crystal  space group  case  method  remark  result  observed
cubic BAs  #216  -  PET-OMAD-S (machine-learned potential)  -  V/N 13.6 Å^3/atom  volume 13.63 Å³/atom (diffraction)
ZnBeS2  #115  -  DFT-PBE  -  harmonic mean of the directional hole effective masses 0.451 m0; Hill shear modulus 45.76 GPa; Hill-averaged Young's modulus 115.4 GPa; elastic stiffness constant C11 148.4 GPa; elastic stiffness constant C12 30.20 GPa  -
B4 MgSe  -  biaxially strained by -1% in the (0001) plane  PET-OMat-S+D3(BJ) (machine-learned potential)  -  average lattice thermal conductivity at 300 K 15.09 W/m-K; κph(300 K) perpendicular to the c axis 14.11 W/m-K; lattice thermal conductivity κL along c at 300 K 17.07 W/m-K; isotropic average of the lattice thermal conductivity tensor at 300 K in the absence of isotopic disorder 16.03 W/m-K  -
Na  Im-3m  at 2 GPa  EAM (force field)  -  V/N 32.9 Å^3/atom  Na (Im-3m) at ambient pressure: volume 37.71 Å³/atom (5 K, diffraction)
ordered Hf0.5Zr0.25Ti0.25N  #99  -  DFT-PBE  -  density of states within about 0.2 eV of the Fermi energy 0.366 states/eV per atom  -
TiSiO4  #119  -  MACE-MPA-0 (machine-learned potential)  doubtful: the cell's symmetry or starting geometry may have kept it from a lower structure  V/N 20.9 Å^3/atom  -
ordered Ga0.5Sc0.5N  #156  -  DFT-r2SCAN  -  V/N 13.0 Å^3/atom  -
vacancy-ordered double perovskite TiCs2Cl6  -  biaxially strained by +0.8% in the (001) plane  DFT-r2SCAN  -  V/N 30.7 Å^3/atom  unstrained TiCs2Cl6 (Fm-3m): volume 29.64 Å³/atom (diffraction)
cubic SrF2  -  -  optB88-vdW  -  calculated energy gap 6.74 eV  -
CdYGe  #194  -  r²SCAN+D3(BJ)-ATM+SOC  -  density of states within about 0.2 eV of the Fermi energy 0.451 states/eV per atom  -
Ge5Si  #156  -  GW (G0W0 from PBE)  doubtful: the step to a band edge, which was taken from another method's bands, may not hold here  calculated energy gap 0.63 eV  -
ordered Sc0.25Ga0.25Al0.5N  #160  -  PET-MAD-S 1.6 (machine-learned potential)  -  lowest Γ-point phonon frequency excluding acoustic modes (imaginary reported as negative) 133.9 1/cm  -
zincblende CdTe  #216  at p = 4 GPa  DFT-PBEsol  -  V/N 31.6 Å^3/atom  CdTe (F-43m) at ambient pressure: volume 34.01 Å³/atom (diffraction)
AlIn2N3  #164  -  DFT-PBEsol  -  Hill shear modulus 117.8 GPa; Hill-averaged Young's modulus 295.6 GPa; elastic stiffness constant C11 366.0 GPa; elastic stiffness constant C12 134.5 GPa; elastic stiffness constant C13 96.64 GPa  -
B2 AlRu  Pm-3m  -  DFT-PBEsol  -  elastic stiffness constant C44 136.9 GPa; Drude ħω_p (rms average over x, y and z) 7.869 eV; direction-averaged ρλ 5.561 10⁻¹⁶ Ω m²; Voigt-Reuss-Hill Poisson ratio ν_VRH 0.277; longitudinal wave velocity of the polycrystalline aggregate 6.813 km/s; transverse elastic wave velocity in the polycrystal 3.783 km/s  Poisson's ratio 0.28 (polycrystal, experimental column of Table 8)
Nb2CN  #123  -  DFT-PBEsol  -  density of states within about 0.2 eV of the Fermi energy 0.415 states/eV per atom; average electron speed at the Fermi level 8.342 10⁵ m/s; Drude ħω_p (rms average over x, y and z) 8.492 eV; basal-plane Drude plasma energy ħω_p 8.493 eV; free-carrier plasma energy in the c direction 8.491 eV; direction-averaged ρλ 5.760 10⁻¹⁶ Ω m²  -
rocksalt HfC  -  -  SCAN  -  V/N 12.4 Å^3/atom  -
Al2Os  #139  biaxially strained by +0.5% in the (110) plane  DFT-PBEsol  -  relative change in the (110) interplanar spacing -0.244 %  -
Li2ClF  #123  -  DFT-PBEsol  -  conduction-band effective mass 0.53 m0  -
tetragonal YC2  I4/mmm  -1% uniaxial strain along [001]  DFT-r2SCAN  -  lowest Γ-point phonon frequency excluding acoustic modes (imaginary reported as negative) 324.3 1/cm; phonon-limited basal-plane resistivity at 300 K 18.62 μΩ cm; phonon resistivity ρph parallel to c at T = 300 K 9.424 μΩ cm; electron-phonon mass enhancement parameter λ 0.572; mean free path of electrons at 300 K 7.785 nm  unstrained YC2 (I4/mmm): resistivity 88.7 μΩ cm (293 K); unstrained YC2 (tetragonal, I4/mmm): resistivity 89 μΩ cm
4H hexagonal Ag  -  biaxially strained by -3% in the (0001) plane  DFT-r2SCAN  -  density of states within about 0.2 eV of the Fermi energy 0.256 states/eV per atom; average electron speed at the Fermi level 14.72 10⁵ m/s; Drude ħω_p (rms average over x, y and z) 9.376 eV; basal-plane Drude plasma energy ħω_p 9.463 eV; free-carrier plasma energy in the c direction 9.200 eV; direction-averaged ρλ 8.368 10⁻¹⁶ Ω m²  unstrained Ag (Fm-3m): plasma energy 9 eV, plasma energy 9.12 eV (Drude model); unstrained Ag (phase not stated): plasma energy 9.01 eV (Drude fit to measurements, epsilon infinity taken as 1)
CuAl2-type Ta2Ni  I4/mcm  -  DFT-PBEsol  -  phonon-limited basal-plane resistivity at 300 K 52.69 μΩ cm; phonon resistivity ρph parallel to c at T = 300 K 36.89 μΩ cm; electron-phonon mass enhancement parameter λ 0.617; mean free path of electrons at 300 K 2.458 nm  -
SnLiP  #129  -  RPBE+D3  -  formation energy per atom -0.08 eV atom⁻¹  -
InAl3As4  R3m  -  B3LYP  -  calculated lowest direct bandgap 2.111 eV  -